Simulation summary

| crystal | symmetry | method | result | measured |
|---|---|---|---|---|
| zinc-blende lithium chloride | - | r²SCAN, of the electrons alone, at long wavelengths | n_max − n_min 0.000; refractive index 1.552 | LiCl (Fm-3m): refractive index 1.662 (at 589.3 nm, immersion method) |
| thorium monoselenide | P6₃/mmc | r²SCAN | volumetric mass density 9.76 g/cm3; cohesive energy 5.90 eV atom⁻¹; density of states at the Fermi level 0.714 per eV per atom | ThSe (NaCl type, Fm-3m): density 10.18 g/cm³ (X-ray density, X-ray diffraction) |